DFT results

With r2SCAN, we obtain for the Pt (110) surface (7.0 Å film) (remark: doubtful: it includes the strain energy of another functional's geometry) a surface energy of 2.02 J/m^2. In the lab, Pt (Fm-3m) shows a mean surface energy of 2.49 J/m² (by extrapolating the liquid's surface tension to 0 K).